First-principles data

Crystal; Symmetry; Theory; Remark; Result; expt.
FeSn2Ge; P-3m1; DFT (r2SCAN); the magnetic order is undecided; "largest atomic moment 2.31 μB; magnetisation 0.00 T; size of the spin polarisation at Fermi level 0.00 %; lead of parallel spins over the best other order -13 meV per magnetic atom"; -
cubic V3MnCo4; No. 229; r2SCAN+rVV10; -; "largest atomic moment 3.16 μB; magnetisation 1.20 T; size of the spin polarisation at Fermi level 69 %; lead of parallel spins over the best other order 79 meV per magnetic atom"; -
monoclinic LaMnFeCrN4; No. 9; DFT (r2SCAN); -; "largest atomic moment 3.13 μB; magnetisation 0.22 T; size of the spin polarisation at Fermi level 100 %; lead of parallel spins over the best other order -209 meV per magnetic atom"; -
monoclinic Sc2MnAlBi; No. 10; r2SCAN+rVV10; the magnetic order is undecided; "largest atomic moment 3.73 μB; magnetisation 0.35 T; size of the spin polarisation at Fermi level 22 %; lead of parallel spins over the best other order 1 meV per magnetic atom"; -
trigonal Ga2Mo4O9; No. 165; r2SCAN+U; -; "largest atomic moment 1.73 μB; magnetisation 0.00 T; lead of parallel spins over the best other order -266 meV per magnetic atom"; -
monoclinic Co6B; No. 13; DFT (r2SCAN); -; "largest atomic moment 2.01 μB; magnetisation 1.69 T; size of the spin polarisation at Fermi level 57 %; lead of parallel spins over the best other order 6 meV per magnetic atom"; -
Na2MgMoO4; Pmn21; DFT (r2SCAN); -; "largest atomic moment 0.93 μB; magnetisation 0.00 T; lead of parallel spins over the best other order -49 meV per magnetic atom"; -
orthorhombic Sr3V2MoGe3; No. 51; DFT (r2SCAN); the magnetic order is undecided; "largest atomic moment 1.19 μB; magnetisation 0.03 T; size of the spin polarisation at Fermi level 11 %; lead of parallel spins over the best other order 2 meV per magnetic atom"; -
orthorhombic Mo3CrC3; No. 59; DFT (r2SCAN); -; "largest atomic moment 1.72 μB; magnetisation 0.00 T; size of the spin polarisation at Fermi level 0.00 %; lead of parallel spins over the best other order -88 meV per magnetic atom"; -
FeNi3; I4/mmm; DFT (r2SCAN); -; "largest atomic moment 3.12 μB; magnetisation 1.37 T; size of the spin polarisation at Fermi level 72 %; lead of parallel spins over the best other order 81 meV per magnetic atom"; "FeNi3 (phase not stated): saturation magnetisation 1.22 T; FeNi3 (Pm-3m): ordered moment 2.97 μB (for Fe, neutron diffraction)"
orthorhombic SrFe2O5; No. 55; r2SCAN+U; -; "largest atomic moment 3.70 μB; magnetisation 0.00 T; lead of parallel spins over the best other order -132 meV per magnetic atom"; -
tetragonal NaMn2P2; No. 139; DFT (r2SCAN); -; "largest atomic moment 3.41 μB; magnetisation 0.00 T; size of the spin polarisation at Fermi level 0.00 %; lead of parallel spins over the best other order -297 meV per magnetic atom"; -